Simulation summary

Within optB88-vdW, Cs2NaFeF6 (space group Fm-3m) is found to have a total magnetic moment per atom of 0.5 μB/atom. As measured, unstrained PdCo (alloy, Fm-3m) has a saturation moment per atom of 1.165 μB (magnetic induction). Within GGA-PBEsol, PdCo (space group R-3m) (-2.25% biaxial strain in the (0001) plane) (remark: not the ground state) is found to have a total magnetic moment per atom of 0.0 μB/atom. Within r²SCAN+D3(BJ), VHfZrNbO8 (space group I-4) (at p = 1.5 GPa) is found to have a total magnetic moment per atom of 0.2 μB/atom. KNa4CoO4 (space group Pmn21) was studied in PBE+U, where its total magnetic moment per atom equals 0.0 μB/atom. Measurements on Y3Ni13B2 (phase not stated) at ambient pressure find a saturation moment per atom of 0.0139 μB (5 K, in 5 T, weak ferromagnetism). Within r²SCAN, Y3Ni13B2 (space group P6/mmm) (at p = 3 GPa) is found to have a total magnetic moment per atom of 0.1 μB/atom. When unstrained CeSb (field-aligned paramagnetic phase above the 1/3 plateau, Fm-3m) is measured, the saturation moment per atom is 1 μB (single crystal, SQUID magnetometry). CeSb (space group Fm-3m) (+2% biaxial strain in the (001) plane) was studied in GGA-PBE, where its total magnetic moment per atom equals 0.4 μB/atom. CoAl2O4 (space group Fd-3m) (+2.4% biaxial strain in the (001) plane) was studied in PBE+U, where its total magnetic moment per atom equals 0.0 μB/atom. Within GGA-PBEsol, Mn4NiZn5 (space group Cmmm) (ε_biax = +3% in the (001) plane, all other strains zero) is found to have a total magnetic moment per atom of 1.2 μB/atom.